Computed values

Within HSE06, WCdCa2O6 (P2_1/c) is found to have a computed minimum direct energy gap of 4.50 eV. Within HSE06+D3, monoclinic Bi$_{2}$ZnTiO$_{6}$ (Pm) is found to have a computed minimum direct energy gap of 3.54 eV, a ρ$_{calc}$ of 7.81 g/cm^3 and a decomposition energy ΔE$_{d}$ (compound minus competing phases) of 48 meV/atom. tetragonal Fe$_{4}$B$_{6}$O$_{13}$ (I$\bar{4}$2m) was studied in r²SCAN+U, where its computed minimum direct energy gap equals 2.73 eV. Within r²SCAN+U, orthorhombic BaMnO$_{2}$ (Cmce) is found to have a computed minimum direct energy gap of 1.61 eV. Within r2SCAN, hexagonal LiCaAlF$_{6}$ (P6$_{3}$22) is found to have a computed minimum direct energy gap of 8.70 eV. In experiments on LiCaAlF6 (P-31c), the optical gap is 10.7 eV (optical absorption edge). Within r2SCAN, LiScGe2O6 (Pmc21) is found to have a computed minimum direct energy gap of 4.16 eV. tetragonal Li$_{2}$LuScO$_{4}$ (I$\bar{4}$m2) was studied in HSE06, where its computed minimum direct energy gap equals 5.91 eV. Within r²SCANh, trigonal CaZnOS (P3m1) is found to have a computed minimum direct energy gap of 3.97 eV and a ρ$_{calc}$ of 3.70 g/cm^3. Measurements on CaZnOS (P63mc) find an optical gap of 4.5 eV (the peak of the host exciton's band, not its onset, at 10 K, by luminescence excitation spectroscopy, on a powder). Measurements on CaZnOS (hexagonal, P63mc) find a density of 3.66 g/cm³ (calculated from lattice parameters). Sr4BiBr5 (Immm) was studied in HSE06, where its computed minimum direct energy gap equals 1.80 eV. rhombohedral Rh$_{4}$Sn$_{3}$Sb$_{6}$Se$_{3}$ (R3) was studied in HSE06, where its computed minimum direct energy gap equals 0.43 eV. SnBaCs2F6 (R3) was studied in HSE06, where its computed minimum direct energy gap equals 5.56 eV. RbAgTe (P4/nmm) was studied in HSE06, where its computed minimum direct energy gap equals 1.66 eV. Pb4SnTe5 (I4/mmm) was studied in HSE06, where its computed minimum direct energy gap equals 0.84 eV. As measured, Pb0.8Sn0.2Te (alloy, Fm-3m) has a band gap of 0.21 eV (300 K, p-type, near-surface region, from extrapolation of capacitance curve, electrolyte capacitance-voltage). monoclinic NH$_{3}$Br (Cm) was studied in HSE06, where its computed minimum direct energy gap equals 4.81 eV. Within HSE06, tetragonal PdF$_{4}$ (P4$_{1}$2$_{1}$2) is found to have a computed minimum direct energy gap of 3.06 eV. orthorhombic RaIn$_{2}$Te$_{4}$ (Cccm) was studied in HSE06, where its computed minimum direct energy gap equals 1.90 eV.